With DFT (PBEsol), we obtain for ZrIr2Ga in I4/mmm a volume per atom of 15.5 Å³/atom. With r²SCAN+D3(BJ)-ATM, we obtain for Ga3GeCN3 in No. 6 (at p = 4.5 GPa) a total (electronic + ionic) dielectric constant of 9.9. Calculations on NbCrN in P4/nmm with AM05 yield a computed bandgap energy of 0.00 eV. Calculations on B1 SrS with PET-OMAD-S (machine-learned potential) yield a νH of 0.241, a longitudinal acoustic velocity (polycrystalline average) of 5.023 km/s, an isotropic aggregate VS of 2.934 km/s and a Debye temperature derived from elastic moduli of 324.5 K. Calculations on AgAuCa in No. 44 with r2SCAN meta-GGA yield a formation energy of -0.55 eV atom⁻¹. With vdW-DF3-opt2, we obtain for Zr2Ni2Ga in Cmmm a density of electronic states g(E) within roughly 0.2 eV on either side of the Fermi level of 0.796 states/eV per atom. Calculations on rock-salt HfN with DFT (PBEsol) yield a density of electronic states g(E) within roughly 0.4 eV on either side of the Fermi level of 0.293 states/eV per atom. With PET-MAD-S 1.6 (machine-learned potential), we obtain for SnCaBa2Se3S in No. 6 (remark: without LO-TO splitting) a highest optical phonon frequency at Γ of 202 1/cm. With HSE06 hybrid DFT, we obtain for Pd2NiIn4 in R-3m (remark: without LO-TO splitting) a highest optical phonon frequency at Γ of 194 1/cm. With HSE06 hybrid DFT, we obtain for ordered Hf0.5Zr1.5P in No. 107 a volume per atom of 18.1 Å³/atom. Calculations on ordered Mg0.5Zn0.5O in No. 12 (at p = 10 GPa) with DFT (PBEsol) yield a computed bandgap energy of 2.45 eV. Experimentally, Mg0.5Zn0.5O (alloy, P63mc) has a band gap of 4.5 eV (film). Calculations on hexagonal LiIO3 (biaxially strained by -0.8% in the (0001) plane) with HSE06 hybrid DFT yield a computed bandgap energy of 5.00 eV. In the lab, unstrained LiIO3 (P63) shows a band gap of 4.0 eV (298 K).